Computed values

H4CoO2BrCl in Cm, monoclinic, moments aligned ferromagnetically | TPSS | calculated energy gap: 1.3 eV
Cu2O in R-3m | GLLB-SC | calculated energy gap: 2.4 eV [lab value: Cu2O (phase not stated): band gap = 2.17 eV (single crystal, 4.2 K, series limit of yellow excitons, one-photon absorption)]
GaBPSb in P3m1 | GW (G₀W₀@PBE) | calculated energy gap: 1.2 eV
ordered Sn0.2Si0.8C in R3m, rhombohedral, at 3 GPa | GFN1-xTB (tight binding) | calculated energy gap: 2.0 eV
MoSnS4 in P-4m2, tetragonal, fixed HfSnS4 cell | DFT-LDA | calculated energy gap: 0.0 eV
ordered W0.8Mo0.2N in P-6m2, hexagonal, +0.5% uniaxial strain parallel to [0001] | r2SCAN meta-GGA | calculated energy gap: 0.0 eV
PrP in Fm-3m | WC | calculated energy gap: 0.0 eV
Y3InN4 in C2/m, monoclinic | HSE06 hybrid DFT | calculated energy gap: 2.1 eV
La2ZnTiO6 in R-3, rhombohedral | DFT-LDA | calculated energy gap: 3.0 eV [lab value: La2ZnTiO6 (P21/c): band gap = 3.9 eV (powder, diffuse reflectance)]
cubic BaTiO3 in Pm-3m, cubic, (001) biaxial strain, ε = -0.8% | r2SCAN meta-GGA | calculated energy gap: 2.2 eV [lab value: unstrained BaTiO3 (Pm-3m): band gap = 3.41 eV (thermal gap from high-temperature equilibrium conductivity (above 600 C), conductivity minimum vs PO2)]
HfZr2O6 in I4/mmm, tetragonal | DFT-LDA | calculated energy gap: 3.3 eV
Ga3Se2S, sheet | GLLB-SC | calculated energy gap: 3.2 eV